First-principles data

[HISS] La2MgY in #99, (110)-oriented surface, film thickness 10.4 Å: workfunction = 3.00 eV
[r2SCAN meta-GGA] CoPdO3 in R-3, neutral Co interstitial, 40-atom cell: greatest distance moved by any host atom = 0.386 angstrom
[DFT-LDA] CuPd6Pt in #225: DOS within ~0.4 eV of E_F = 1.390 states/eV per atom
[MACE-MPA-0 (machine-learned potential)] Ga2GeSn5Ti4 in #8: formation enthalpy = -0.26 eV atom⁻¹
[HSE06 hybrid DFT] CsH6KSi in #216, (110)-oriented surface, film thickness 11.4 Å: theoretical lowest direct band-gap energy E_dir = 3.190 eV
[HSE06 hybrid DFT] Fe2B in I4/mcm: DOS within ~0.4 eV of E_F = 0.308 states/eV per atom, spin polarisation near the Fermi level = -23.32 %, highest spin magnetic moment among all atomic sites = 2.951 μ_B [measured: ordered moment 1.9 μB (tetragonal CuAl2-type, for Fe)]
[r2SCAN+SOC] SrCuIn3 in I4mm: DOS within ~0.2 eV of E_F = 0.363 states/eV per atom
[rVV10] Pt3S3Se5Zr in #6, P(S) (next to 2 Pt and 1 Zr), on 1 of 6 sublattice sites: theoretical ε(lowest unoccupied) − ε(highest occupied) = 0.000 eV